crystal, space group, case, method, remark, result, measured
potassium palladium oxide (K2Pd3O6), "P-1, No. 2", -, r2SCAN meta-GGA, the magnetic order is undecided, magnetic moment per atom 0.0 μ_B/atom, -
molybdenum chromium silicide (MoCr2Si6), "I4/mmm, No. 139", no spin, DFT (PBE), -, enthalpy of formation -0.4 eV/atom, -
vanadium pentoxide (V2O5), "Cmcm, No. 63", -, DD-r2SCANH, -, calculated band gap Eg 3.1 eV, V2O5 (Pmmn): band gap = 2.2 eV (indirect)
RbPbBr3, Pnma, -, r2SCAN+rVV10, -, density 5.11 g/cm^3; decomposition energy (negative if stable) 2 meV per atom; cohesive energy (E_coh) 3.13 eV/atom, -
Ba2CrB2O6, "C2/m, No. 12", -, r2SCAN meta-GGA, -, enthalpy of formation -2.8 eV/atom, -
vanadium(III) fluoride (VF3), "Cmcm, No. 63", -, r2SCAN+U, -, V/N 15 Å3/atom, VF3 (R-3c): volume = 12.95 Å³/atom (diffraction)
calcium magnesium copper arsenide (CaMgCu2As2), "P-3m1, No. 164", -, r2SCAN meta-GGA, -, enthalpy of formation -0.7 eV/atom, -
RbLiCrO4, P63, -, r2SCAN+rVV10, -, elastic shear modulus 16 GPa; elastic modulus 43 GPa, -
CeNiPd6 intermetallic, "Fm-3m, No. 225", -, r2SCAN meta-GGA, -, enthalpy of formation -0.4 eV/atom, -
cesium vanadium oxide (CsV2O5), "Pmmn, No. 59", -, r2SCAN meta-GGA, -, V/N 17 Å3/atom, CsV2O5 (P21/c): volume = 16.89 Å³/atom (diffraction)
holmium silver antimonide (Ho3Ag4Sb4), "P-43m, No. 215", -, r2SCAN meta-GGA, -, density 8.34 g/cm^3; decomposition energy (negative if stable) 129 meV per atom; electronic DOS g(EF) 0.22 per eV per atom, -
tungsten dodecaboride (WB12), "Fm-3m, No. 225", -, DFT (PBE), -, magnetic moment per atom 0.0 μ_B/atom, -
yttrium magnesium cobalt silicide (YMgCo3Si), "R3, No. 146", -, r2SCAN meta-GGA, -, V/N 15 Å3/atom, -
UAu2Bi7 intermetallic, "P4/nmm, No. 129", -, r2SCAN meta-GGA, -, largest local moment 2.59 Bohr magnetons; Js 0.00 T; magnitude of the spin polarisation P at the Fermi energy 0.0 %; energy gain of the FM state over the most stable alternative spin configuration -7 meV per magnetic atom, -
lithium zinc scandium sulfide (Li3Zn2ScS5), "P3m1, No. 156", -, r2SCAN meta-GGA, -, density 3.05 g/cm^3; cohesive energy (E_coh) 3.84 eV/atom, -
lanthanum copper tin oxide (La2CuSnO6), "P2_1/c, No. 14", -, r2SCAN meta-GGA, -, largest local moment 0.54 Bohr magnetons; Js 0.00 T; energy gain of the FM state over the most stable alternative spin configuration -110 meV per magnetic atom, -